Computed values

- hexagonal IrGe$_2$ (P6/mmm): PBEsol (remark: doubtful) mean Fermi velocity 5.291 10⁵ m/s
- FeSi-type RuSi, [001] axis strained uniaxially by -1.5%: r2SCAN energy relative to the unstrained cell 1.992 meV/atom, uniaxial stress, positive in tension -3.323 GPa
- monoclinic AlB$_3$N$_3$As (Cm): PET-OMat-S (machine-learned potential) bulk modulus 144 GPa
- InGaAlN3 (P3m1): PET-OMAD-S (machine-learned potential) bulk modulus 163 GPa
- cubic MgPdCuGe (F$\bar{4}$3m): PBEsol elastic constant C44 44.25 GPa, Poisson's ratio (Hill average) 0.420
- orthorhombic BaAgSn (Imm2): r2SCAN lattice constant a 5.089 Å, lattice constant b 8.180 Å, lattice constant c 8.694 Å, density 6.678 g/cm³, mean distance to the nearest neighbour 3.118 Å
- rhombohedral BiSb$_3$S$_2$Te$_4$ (R3m): PET-OMat-S+D3(BJ) (machine-learned potential) (remark: without LO-TO splitting) highest zone-center phonon 210 cm-1
- tetragonal AuPt$_2$Zn (P4/mmm): optB88-vdW lowest optical phonon at the zone centre (negative if imaginary) 69.62 cm⁻¹
- L12 Cu$_3$Al: AM05 density of states within about 0.2 eV of the Fermi level 0.293 states/eV per atom, mean Fermi velocity 10.72 10⁵ m/s
- 2H-WTe$_2$, [0001] axis strained uniaxially by +0.8%: LDA energy relative to the unstrained cell 0.230 meV/atom, uniaxial stress, positive in tension 0.381 GPa
- rhombohedral Cs$_3$K$_2$AgSb$_2$ (R$\bar{3}$m): LDA (remark: without LO-TO splitting) highest zone-center phonon 192 cm-1
- trigonal NbW$_2$AlN$_4$ (P3m1): HSE06 calculated band gap 0.0 eV
- monoclinic Cs$_4$AuHCl$_2$ (P2/m), [010] axis strained uniaxially by +0.5%: HSE06 lattice constant a 8.628 Å, lattice constant b 4.993 Å, lattice constant c 8.622 Å, density 3.795 g/cm³, mean distance to the nearest neighbour 3.484 Å, shortest distance from Au to its first shell of neighbours 3.580 Å
- tetragonal ScInAl$_2$N$_4$ (I$\bar{4}$): PET-OMAD-S (machine-learned potential) shear modulus (Hill average) 65.09 GPa, Young's modulus (Hill average) 172.5 GPa, elastic constant C11 221.8 GPa, elastic constant C12 141.9 GPa, elastic constant C13 137.5 GPa, elastic constant C33 203.9 GPa
- L12 TiAl$_3$: TPSS density of states within about 0.2 eV of the Fermi level 0.586 states/eV per atom, mean Fermi velocity 5.175 10⁵ m/s
- orthorhombic Al$_5$N$_2$Sb$_3$ (Imm2): r2SCAN density of states within about 0.2 eV of the Fermi level 0.154 states/eV per atom
- Rb2Na4Ag2S3O (Pm): HSE06 (remark: doubtful) hole mass (harmonic mean over directions) 2.744 m_e
- tetragonal BaNa$_2$La (P4/mmm): BLYP (remark: doubtful) mean Fermi velocity 2.616 10⁵ m/s
- rhombohedral MgPbF$_6$ (R$\bar{3}$): r2SCAN (remark: without LO-TO splitting) highest zone-center phonon 566 cm-1
- monoclinic GaAlS$_3$ (Cc), [001] axis strained uniaxially by +0.5%: PBEsol static dielectric constant 10
- trigonal Sr$_2$H$_3$Br (P$\bar{3}$m1), fixed Ba$_2$H$_3$Br cell: PBEsol (remark: doubtful: two programs disagree under PBEsol) birefringence (extraordinary less ordinary index) -0.109
- trigonal Zr$_2$TaC$_3$ (P$\bar{3}$m1): PBEsol volume 12 Å³/atom
- orthorhombic Y$_2$ZrScP$_2$ (Immm), +0.8% (001) biaxial strain: PBEsol calculated band gap 0.0 eV
- Cd3In3P3Se2S (Cm), at 1.5 GPa: HSE06 volume 26 Å³/atom
- Sc2ZrTiAu8 (I4/mmm): PBEsol elastic constant C13 113.5 GPa, elastic constant C33 279.0 GPa, elastic constant C44 65.13 GPa, largest spin moment on one atom 0.358 μB, Poisson's ratio (Hill average) 0.353, longitudinal speed of sound in a polycrystal 3.965 km/s
- BeZn4Se2Te3 (Cm): HSE06 calculated smallest direct gap 2.107 eV
- orthorhombic Bi$_4$Te$_3$S$_3$ (Pmn2$_1$): r2SCAN+D3(BJ) volume 31 Å³/atom
- trigonal AgAlS$_2$ (P3m1): DD-RSH-CAM calculated smallest direct gap 3.071 eV [measured: AgAlS2 (I-42d): band gap 3.13 eV (single crystal, room-temperature gap)]
- TiSiO4 (Cmmm): r2SCAN hole mass (harmonic mean over directions) 1.758 m_e
- tetragonal RbCuS (I4/mmm), initially I4/mmm: r2SCAN+D4 volume 32 Å³/atom
- rhombohedral SrZnO$_2$ (R$\bar{3}$m), +2% (10$\bar{1}$0) biaxial strain: PBEsol (remark: without LO-TO splitting) highest zone-center phonon 735 cm-1
- Mg2Y (Fd-3m): HSE06 (remark: doubtful: it includes the strain energy of another functional's geometry) formation energy -0.1 eV/atom [measured: Mg2Y (P63/mmc): formation enthalpy -36.01 kJ/mol (calorimetry)]